First-principles data

Experiment gives SrFeO2 (P4/mmm) an ordered moment of 3.6 μB (for Fe, at 10 K, by neutron diffraction, on a powder). We ran PBEsol on tetragonal SrFeO2 (P4/mmm, #123) and found that its DOS within ~0.2 eV of EF is 0.472 states/eV per atom, its mean Fermi velocity ⟨vF⟩ is 3.543 10⁵ m/s, its electron spin polarization in an energy window around EF is -62.10 % and its largest on-site spin moment is 2.776 Bohr magnetons.
When rhombohedral AgAl (R-3m, #166) (+2.4% uniaxial strain along [0001], other dimensions held) is calculated with PW91, the DOS within ~0.2 eV of EF is 0.338 states/eV per atom and the mean Fermi velocity ⟨vF⟩ is 10.27 10⁵ m/s.
We ran PBEsol on tetragonal FeCo3PtNi3 (P-4m2, #115) and found that its DOS within ~0.2 eV of EF is 1.025 states/eV per atom, its electron spin polarization in an energy window around EF is -62.08 % and its largest on-site spin moment is 2.667 Bohr magnetons.
We ran PBE on hexagonal ZrNbN2 (P-6m2, #187) (+1% biaxial strain in the (0001) plane, other dimensions held) and found that its DOS within ~0.2 eV of EF is 0.410 states/eV per atom and its mean Fermi velocity ⟨vF⟩ is 4.143 10⁵ m/s.
When tetragonal Sr2TiNbO6 (P4/mmm, #123) (+3% biaxial strain in the (001) plane) is calculated with PBE, the DOS within ~0.2 eV of EF is 0.228 states/eV per atom, the E(ε) − E(0) is 23.63 meV atom⁻¹ and the average in-plane normal stress (+ tensile, − compressive) is 9.420 GPa.
We ran PBE on rhombohedral Ru3Nb2N5 (R-3m, #166) (on the lattice of Ti3Nb2N5) (remark: doubtful) and found that its DOS within ~0.2 eV of EF is 0.523 states/eV per atom and its largest on-site spin moment is 1.237 Bohr magnetons.
We ran LDA on Na2Hg (I4/mcm) and found that its DOS within ~0.2 eV of EF is 0.345 states/eV per atom.
When orthorhombic Ta2Mo3Co3 (Amm2, #38) (at 10 GPa) is calculated with PBEsol, the DOS within ~0.2 eV of EF is 1.213 states/eV per atom.
When trigonal ordered Hf1.5Ti1.5C2 (P3m1, #156) is calculated with r2SCAN (remark: doubtful), the DOS within ~0.2 eV of EF is 0.252 states/eV per atom.
When hexagonal titanium arsenide (P63/mmc, #194) (+2% biaxial strain in the (0001) plane, other dimensions held) is calculated with PBE, the DOS within ~0.2 eV of EF is 0.520 states/eV per atom, the E(ε) − E(0) is 10.16 meV atom⁻¹ and the average in-plane normal stress (+ tensile, − compressive) is 4.703 GPa.
When orthorhombic Fe2Pt3PdNi2 (Pmm2, #25) is calculated with SCAN, the DOS within ~0.2 eV of EF is 0.591 states/eV per atom, the electron spin polarization in an energy window around EF is -42.11 % and the largest on-site spin moment is 3.431 Bohr magnetons.
When InP (F-43m) is measured, the shear modulus is 33 GPa. When InP (zincblende, F-43m) is measured, the Young's modulus is 92 GPa (single crystal, 300 K, any direction within (111) plane, derived from measured elastic constants, ultrasound velocity). When hexagonal indium(III) phosphide (P63/mmc, #194) is calculated with PBE, the DOS within ~0.2 eV of EF is 0.370 states/eV per atom, the mean Fermi velocity ⟨vF⟩ is 6.471 10⁵ m/s, the isotropic shear modulus μ (Hill approximation) is 23.63 GPa, the Young's modulus (Voigt–Reuss–Hill average) is 63.85 GPa and the total energy per atom referenced to the zinc-blende (B3) structure is 304.1 meV atom⁻¹.
We ran AM05 on NbGeSb (P4/nmm) (+1.5% uniaxial strain along [110]) and found that its DOS within ~0.2 eV of EF is 0.278 states/eV per atom.
We ran GFN1-xTB (tight binding) on hexagonal NbWS2Se2 (P-6m2, #187) (+2% biaxial strain in the (0001) plane, other dimensions held) and found that its DOS within ~0.2 eV of EF is 0.845 states/eV per atom, its E(ε) − E(0) is 7.629 meV atom⁻¹ and its average in-plane normal stress (+ tensile, − compressive) is 3.303 GPa.
When ZrHf3Si4 (Pm) is calculated with LDA, the DOS within ~0.2 eV of EF is 0.246 states/eV per atom.
We ran WC on hexagonal TaWAl6 (P-6m2, #187) and found that its DOS within ~0.2 eV of EF is 0.611 states/eV per atom.
When Heusler LiPd2Ge (Fm-3m, #225) is calculated with r2SCAN, the DOS within ~0.2 eV of EF is 0.418 states/eV per atom, the mean Fermi velocity ⟨vF⟩ is 7.678 10⁵ m/s, the isotropic shear modulus μ (Hill approximation) is 30.25 GPa, the Young's modulus (Voigt–Reuss–Hill average) is 84.40 GPa, the single-crystal elastic constant C11 is 143.3 GPa and the single-crystal elastic constant C12 is 129.8 GPa.
When monoclinic HfMoSe2Te2 (P2/m, #10) is calculated with rVV10, the DOS within ~0.2 eV of EF is 0.596 states/eV per atom, the electron spin polarization in an energy window around EF is -8.79 % and the largest on-site spin moment is 0.467 Bohr magnetons.
When rhombohedral ordered Al0.5InGa0.5Se3 (R3, #146) is calculated with PBE (remark: doubtful), the DOS within ~0.2 eV of EF is 0.013 states/eV per atom.
We ran PBEsol on orthorhombic NbWO4 (Cmmm, #65) (-1.5% uniaxial strain along [100]) and found that its DOS within ~0.2 eV of EF is 0.470 states/eV per atom, its E(ε) − E(0) is 4.945 meV atom⁻¹ and its tension-positive uniaxial stress is -9.174 GPa.
When B2 ScPt (Pm-3m, #221) is calculated with PBEsol, the DOS within ~0.2 eV of EF is 0.624 states/eV per atom and the mean Fermi velocity ⟨vF⟩ is 6.942 10⁵ m/s.
When monoclinic Ta2Ru2CN3 (C2/m, #12) is calculated with PBEsol, the DOS within ~0.2 eV of EF is 0.443 states/eV per atom.
When V2O3 (R-3c) is measured, the ordered moment is 1.2 μB (for V). When corundum vanadium trioxide is calculated with PBEsol (remark: not the ground state), the DOS within ~0.2 eV of EF is 0.882 states/eV per atom and the largest on-site spin moment is 1.093 Bohr magnetons.
When trigonal TiSSe (P3m1, #156) is calculated with PBE+rVV10L, the DOS within ~0.2 eV of EF is 0.259 states/eV per atom and the mean Fermi velocity ⟨vF⟩ is 3.675 10⁵ m/s.
We ran PBEsol on CdHgO2 (P4/mmm) (+2.4% biaxial strain in the (001) plane, other dimensions held) and found that its DOS within ~0.2 eV of EF is 0.169 states/eV per atom and its mean Fermi velocity ⟨vF⟩ is 3.569 10⁵ m/s.
We ran LDA on Sr2TiBiO6 (P4/mmm) and found that its DOS within ~0.2 eV of EF is 0.096 states/eV per atom.
We ran SCAN on monoclinic Mo3Fe3AlGe (Pm, #6) (+2.4% biaxial strain in the (010) plane, other dimensions held) and found that its DOS within ~0.2 eV of EF is 0.531 states/eV per atom, its electron spin polarization in an energy window around EF is -9.84 % and its largest on-site spin moment is 2.661 Bohr magnetons.
We ran LDA on trigonal ordered ReS0.5Se1.5 (P3m1, #156) and found that its DOS within ~0.2 eV of EF is 0.703 states/eV per atom.
When rhombohedral Zr2CN (R-3m, #166) is calculated with PBE+SOC, the DOS within ~0.2 eV of EF is 0.248 states/eV per atom and the mean Fermi velocity ⟨vF⟩ is 8.092 10⁵ m/s.
We ran optB86b-vdW on BaAl4 (I4/mmm) and found that its DOS within ~0.2 eV of EF is 0.264 states/eV per atom.
When hexagonal TaMoS2Se2 (P-6m2, #187) (+3% uniaxial strain along [1-100], other dimensions held) is calculated with PBE+D3(BJ), the DOS within ~0.2 eV of EF is 0.450 states/eV per atom, the E(ε) − E(0) is 9.658 meV atom⁻¹ and the tension-positive uniaxial stress is 5.303 GPa.
When trigonal Hf2NbO6 (P-3m1, #164) is calculated with r2SCAN+rVV10, the DOS within ~0.2 eV of EF is 0.684 states/eV per atom.